Formula; Symmetry; Case; Theory; Remark; Result; measured
Cd2ZnSeTe2; I-4m2; -; PBEsol; doubtful; static relative permittivity 12; -
K2Na2MgZn3P4; Fmm2; +3% uniaxial strain along [100]; PBEsol; -; calculated minimum direct band gap 0.812 eV; -
IrCuAl4; C2/m; -; MACE-MPA-0 (machine-learned potential); -; ΔHf -0.4 eV/atom; -
Be3MgSeTe3; R3m; -; HSE06; -; electron band mass 0.38 m_0; -
Hf2Mn3Fe; R-3m; +2% uniaxial strain along [0001], other dimensions held; OFR2; -; net magnetic moment μ 0.6 Bohr magnetons per atom; -
cubic perovskite SrFeO3; Pm-3m; +3% biaxial strain in the (110) plane; r2SCAN; -; net magnetic moment μ 0.8 Bohr magnetons per atom; unstrained SrFeO3 (Pm-3m): saturation moment per atom = 0.7 μB (in a saturating field, 4 K, pulsed-field magnetization along [111])
CsKPt3Se4; Fmm2; -; PBEsol; doubtful; static relative permittivity 12; -
Pt4S3O; I-42m; -; PBEsol; -; ΔHf -0.4 eV/atom; -